With hybrid DFT (HSE06), we obtain for RaOs2O6 (P212121) a calculated bandgap of 1.79 eV. Calculations on Ti8Ta18Mn (Im-3m) with DFT (r2SCAN) yield a density ρ of 12.87 g/cm3, an energy relative to competing phases of 68 meV atom⁻¹, an E_coh per atom of 6.76 eV atom⁻¹ and a total DOS at the Fermi energy of 1.36 per eV per atom. With DFT (r2SCAN), we obtain for YGe3N5 (P2_12_12_1, no. 19) a formation enthalpy of -0.45 eV atom⁻¹. Calculations on WNbZrN5 (Pmmn, no. 59) with DFT (r2SCAN) yield an atomic volume of 13.1 Å³ per atom. With DFT (r2SCAN), we obtain for TcHo4Rb4Ge (P2_1/m, no. 11) (remark: 4f levels left out) a calculated bandgap of 0.00 eV. Calculations on Bi4Ni4Ti3 (I-42m, no. 121) with DFT (r2SCAN) yield an atomic volume of 19.6 Å³ per atom. In experiments on AgSbO3 (Fd-3m), the volume is 13.44 Å³/atom (298 K, diffraction). With DFT (r2SCAN), we obtain for ilmenite AgSbO3 an atomic volume of 13.8 Å³ per atom. With r²SCAN+U, we obtain for MgMnScO4 (P43) (remark: the magnetic order is undecided) a highest magnetic moment on any atom of 4.04 μ_B, a spontaneous magnetization of 0.22 T and a lowest energy among non-FM spin configurations, referenced to FM of -1 meV per magnetic atom. With DFT (r2SCAN), we obtain for ScTiCoPd5 (P4/mmm) a density ρ of 9.56 g/cm3, an energy relative to competing phases of 32 meV atom⁻¹, an E_coh per atom of 4.91 eV atom⁻¹ and a total DOS at the Fermi energy of 0.32 per eV per atom. With DFT (r2SCAN), we obtain for TaInTl2S5 (I4/m, no. 87) an atomic volume of 26.2 Å³ per atom. Calculations on InZn2AgSe4 (P3m1, no. 156) with HSEsol yield a calculated bandgap of 1.27 eV. Calculations on Ti5NiMg2N8 (C2/m, no. 12) with DFT (r2SCAN) yield a density ρ of 4.73 g/cm3, an energy relative to competing phases of 42 meV atom⁻¹, an E_coh per atom of 5.85 eV atom⁻¹ and a total DOS at the Fermi energy of 0.19 per eV per atom. With DFT (r2SCAN), we obtain for RuAlO3 (P2/c, no. 13) an atomic volume of 9.5 Å³ per atom. Calculations on FeSc2AlO6 (P-6m2) with r²SCAN+U yield a highest magnetic moment on any atom of 3.79 μ_B, a spontaneous magnetization of 0.00 T and a lowest energy among non-FM spin configurations, referenced to FM of -239 meV per magnetic atom. Calculations on InAlB2O6 (R-3, no. 148) with DFT (r2SCAN) yield a shear modulus G of 107 GPa and an elastic modulus of 271 GPa. Calculations on NbAuSe4 (P2/m, no. 10) with r²SCAN+rVV10 yield a formation enthalpy of -0.47 eV atom⁻¹. Calculations on the (11-1) surface of Na3MoN3 (C2/m) with DFT (r2SCAN) yield an E_vac − E_VBM of 3.54 eV. Calculations on YC (Pccn) with r²SCAN+rVV10 yield a calculated bandgap of 0.00 eV. Calculations on the (215) surface of Ru2W5Ti3 (P4/mmm, no. 123) with DFT (r2SCAN) yield an electron work function of 4.04 eV. Calculations on NbYF6 (P4_2/mcm, no. 132) with DFT (r2SCAN) yield a density ρ of 4.67 g/cm3, an energy relative to competing phases of 126 meV atom⁻¹ and an E_coh per atom of 5.65 eV atom⁻¹. With DFT (r2SCAN), we obtain for the (101) surface of Pt2In3Al2 (Immm) a surface formation energy of 0.86 J m⁻². With r²SCAN+U+rVV10, we obtain for SnTi2O4 (Pmma, no. 51) a formation enthalpy of -2.77 eV atom⁻¹. With DFT (r2SCAN), we obtain for GaAgGe2As4 (I-4, no. 82) a bulk modulus K of 66 GPa. With DFT (r2SCAN), we obtain for In2ZnSiN4 (P-42m, no. 111) a calculated bandgap of 0.38 eV.